When monoclinic bismuth sulfide BiS₂ (No. 12) is calculated with HSE06+D3, the mass per unit volume is 5.481 g/cc, the mean nearest-neighbour distance is 2.389 Å, the unit cell dimension a is 12.13 Å, the b-axis lattice constant is 4.070 Å, the lattice parameter c is 7.297 Å and the β angle of the conventional unit cell is 113.3 degrees. We ran rVV10 on C8H6N2O2Se4 (P-1) (-0.8% biaxial strain in the (100) plane) (remark: doubtful) and found that its m_e* is 0.83 m_0. We ran SevenNet-0 (machine-learned potential) on VPt3 (P63/mmc) and found that its Debye temperature from elastic wave velocities is 245.2 K. When tetragonal Cu₂MnGeS₄ (No. 121) ((001) biaxial strain, ε = +1%) is calculated with HSE06, the total magnetic moment per atom is 0.62 μB per atom. When orthorhombic PtCuPO₂ (No. 36) is calculated with r2SCAN, the K_0 is 128 GPa. When SrPbH2O2ClBr (P3m1) (+0.8% uniaxial strain along [11-20]) is calculated with r2SCAN, the m_e* is 0.51 m_0. We ran MN15 on orthorhombic CaPbAg₄Ge₂S₈ (No. 16) and found that its calculated band gap E_g is 3.21 eV. When cubic Li-Dy compound Li₃Dy (No. 225) is calculated with PBEsol (remark: doubtful: the run may have ended in a false, metastable or unconverged electronic or spin state), the D(E) averaged from about 0.2 eV below to about 0.2 eV above E_F is 5.548 states/eV per atom, the mean Fermi velocity ⟨v_F⟩ is 0.701 10⁵ m/s and the spin polarization near E_F is -80.19 %. We ran HSE06 on tetragonal Ti-Co-Pt compound Ti₆CoPt (No. 139) ((001) biaxial strain, ε = +1%) and found that its calculated band gap E_g is 0.00 eV. When scheelite-type ScVO4 (I41/a) is calculated with r2SCAN (remark: doubtful), the m_e* is 3.55 m_0. When cubic indium nickel fluoride InNiF₃ (No. 221) is calculated with HSE06, the calculated band gap E_g is 3.07 eV. We ran MACE-MPA-0 (machine-learned potential) on tetragonal La-Ni-Zn-Al compound La₂Ni₄ZnAl₃ (No. 115) and found that its volume per atom is 17.8 A^3/atom. When rhombohedral silver molybdenum bromide Ag₂MoBr₆ (No. 148) (uniaxial strain ε = -0.5% along [112̄0]) is calculated with r²SCAN+rVV10, the D(E) averaged from about 0.2 eV below to about 0.2 eV above E_F is 0.556 states/eV per atom, the spin polarization near E_F is 96.13 %, the largest single-site spin moment (m_max) is 2.078 μB, the E_strained − E_unstrained is 0.070 meV/atom and the uniaxial stress σ (positive in tension) is -0.129 GPa. When monoclinic Ca₄Zn₂N₂AsP (No. 6) is calculated with PBEsol, the formation energy from the elements is -0.94 eV atom⁻¹. When Li4Sr4As3P (Pm) (at 1 GPa) is calculated with BEEF-vdW, the direction-averaged hole mass m_h (harmonic mean) is 0.336 m_0. When rhombohedral copper rhodium fluoride CuRhF₆ (No. 148) is calculated with r2SCAN, the largest single-site spin moment (m_max) is 0.937 μB. We ran optB88-vdW on trigonal Cu-Sn-Bi compound Cu₂SnBi (No. 156) and found that its D(E) averaged from about 0.4 eV below to about 0.4 eV above E_F is 0.372 states/eV per atom. We ran MACE-MPA-0 (machine-learned potential) on cubic V-Ga-Pt compound V₆GaPt (No. 200) (remark: without LO-TO splitting) and found that its maximum zone-center phonon frequency (no LO-TO splitting) is 191 cm⁻¹. We ran PBEsol on Ti3Mo2Cu (P4/mmm) and found that its volume per atom is 14.9 A^3/atom. When paramelaconite (Cu₄O₃) (uniaxial strain ε = +0.75% along [100]) is calculated with r2SCAN, the D(E) averaged from about 0.4 eV below to about 0.4 eV above E_F is 0.176 states/eV per atom, the spin polarization near E_F is -7.24 %, the largest single-site spin moment (m_max) is 0.626 μB, the E_strained − E_unstrained is 0.288 meV/atom and the uniaxial stress σ (positive in tension) is 1.009 GPa. Measurements on unstrained Cu4O3 (I41/amd) find an ordered moment of 0.46 μB (single crystal, for Cu, single-crystal neutron diffraction). We ran rSCAN on tetragonal PbMgSeTe (No. 99) (remark: doubtful: it includes the strain energy of another functional's geometry) and found that its formation energy from the elements is -0.77 eV atom⁻¹. We ran MACE-MPA-0 (machine-learned potential) on orthorhombic Sr-Au-Bi compound Sr₂Au₂Bi (No. 65) and found that its lowest q = 0 optical phonon frequency ν_opt (minus sign if imaginary) is 39.61 cm⁻¹. We ran r2SCAN on tetragonal barium ruthenium iron oxide Ba₂RuFeO₆ (No. 123) (P4/mmm ordered phase, 67% dissimilar pairs) and found that its mass per unit volume is 6.769 g/cc and its mean nearest-neighbour distance is 2.148 Å. When B2 BaS is calculated with MACE-MPA-0 (machine-learned potential), the volume per atom is 28.8 A^3/atom. In experiments on BaS (Fm-3m), the volume is 32.58 Å³/atom (diffraction).